Computed values

Au1 Cu3 Pd2 (No. 123) by r²SCAN+SOC => E_form -0.13 eV per atom
Ag1 Au1 Cd1 S4 Si1 (No. 82) by HISS => theoretical Eg 2.20 eV
Ag1 Li1 Na1 Sb1 (No. 186), +0.5% biaxial strain in the (0001) plane by PET-OMat-S (machine-learned potential) => energy difference ΔE with respect to the unstrained lattice 0.271 meV atom⁻¹, average in-plane stress (tensile positive) 0.381 GPa
Mg2B (P-3m1) by PET-OMat-S (machine-learned potential) => K0 61 GPa
Au1 Mo1 V2 (No. 123), on the lattice of Ti2MoAu by HSE => N(E) within ~0.2 eV of EF 0.875 states/eV per atom, mean carrier speed at the Fermi energy 3.128 10⁵ m/s
Zn4SnGeO8 (F-43m) by GGA-PBEsol => Hill-averaged Poisson ratio 0.361, longitudinal wave speed cL in a polycrystal 6.241 km s⁻¹, transverse sound velocity vt of the polycrystalline aggregate 2.909 km s⁻¹, elastic-constant Debye temperature TD 438.6 K
aluminium niobate (No. 65) by HSE => theoretical Eg 2.92 eV
Li1 S2 Sc1 (No. 141) by GGA-PBEsol => E_form -1.80 eV per atom
K1 Na2 P1 (No. 59), +0.75% biaxial strain in the (001) plane by GGA-PBEsol => theoretical minimum direct band gap 0.299 eV
Ac1 Lu1 Te3 (No. 63) by HSE => theoretical minimum direct band gap 1.333 eV
Ba4 S8 Si1 Sn1 (No. 6) by GGA-PBEsol => mean clamped-ion dielectric constant 5.218, polarization-averaged long-wavelength refractive index 2.284
M-type yttrium orthotantalate, at 1.5 GPa by r²SCAN => theoretical Eg 4.66 eV [lab value: YTaO4 (C2/c) at ambient pressure: band gap 5.0 eV (transmittance)]
Li5 P1 S1 (No. 123) by SOGGA => E_form -0.90 eV per atom
As1 Na1 S2 (No. 15) by GGA-PBEsol => lattice parameter along the a axis 7.766 Å, lattice parameter b 8.149 Å, lattice constant c 6.467 Å, density 3.094 g/cm^3, average nearest-neighbor distance ⟨dNN⟩ 2.409 Å, angle β between the conventional lattice vectors a and c 121.8 degrees [lab value: As1 Na1 S2 (monoclinic, P21/c): density 2.86 g/cm³ (directly measured density)]
ordered ZnS0.8Se0.2 (No. 82) by r²SCAN => lattice parameter along the a axis 8.606 Å, lattice constant c 5.444 Å, density 4.399 g/cm^3, average nearest-neighbor distance ⟨dNN⟩ 2.344 Å
Au5 Cu3 (No. 123) by r²SCAN (remark: doubtful: two programs disagree under PBEsol) => lattice parameter along the a axis 2.869 Å
Al3 Ru1 Ta2 (No. 166) by rev-vdW-DF2 => N(E) within ~0.2 eV of EF 0.753 states/eV per atom
As1 Cd1 Cs1 (No. 129) by GGA-PBEsol => atomic volume 30.6 Å³ per atom
O6 S1 Sn1 Sr1 (No. 149) by GGA-PBEsol => static k value 11.1
SnGe5Si2 (R3m) by HSE => atomic volume 23.6 Å³ per atom
Ga2 Y1 Zn2 (No. 139), at 3 GPa by HSE => theoretical Eg 0.00 eV
Hf1 O7 Si2 V1 (No. 5), at 1.5 GPa by GGA-PBEsol => magnetization M 0.27 μ_B/atom
Cu1 Pd2 Sn1 (No. 69) by optB88-vdW => atomic volume 15.8 Å³ per atom
Cu1 Sb2 Zn1 (No. 38) by HISS+SOC => theoretical Eg 0.00 eV